Computed values

PtFr$_{2}$Sb$_{2}$ in Cmcm by DFT-r2SCAN -> average volume per atom 41.9 Å³/atom
PdNi$_{3}$Cr$_{3}$ in Pbcm by DFT-r2SCAN -> average volume per atom 12.2 Å³/atom
MnCaSi$_{2}$O$_{6}$ in C2/c by r2SCAN+U -> average volume per atom 11.6 Å³/atom [measured: volume 11.48 Å³/atom (diffraction)]
RuCo$_{5}$La$_{4}$ in C2 by DFT-r2SCAN -> average volume per atom 20.4 Å³/atom
Nb$_{3}$Ru$_{4}$K$_{8}$SbO$_{24}$ in Pm$\bar{3}$m by DFT-r2SCAN -> average volume per atom 12.2 Å³/atom
ScIn5S4 in P21/m by r2SCAN+rVV10 -> average volume per atom 25.9 Å³/atom
NiFeTb$_{2}$Si$_{2}$ in Pmn2$_{1}$ by DFT-r2SCAN -> average volume per atom 17.5 Å³/atom
Ba2Cu2Se3 in P4212 by DFT-r2SCAN -> average volume per atom 30.2 Å³/atom
AlNaTe$_{2}$ in I$\bar{4}$2d by DFT-r2SCAN -> average volume per atom 33.9 Å³/atom
Ti$_{5}$Mg$_{5}$La$_{6}$O$_{24}$ in P$\bar{1}$ by DFT-r2SCAN -> average volume per atom 11.9 Å³/atom
Ta$_{2}$InN$_{2}$ in Cmc2$_{1}$ by DFT-r2SCAN -> average volume per atom 14.2 Å³/atom
WOSe in Imm2 by r2SCAN+rVV10 -> average volume per atom 16.4 Å³/atom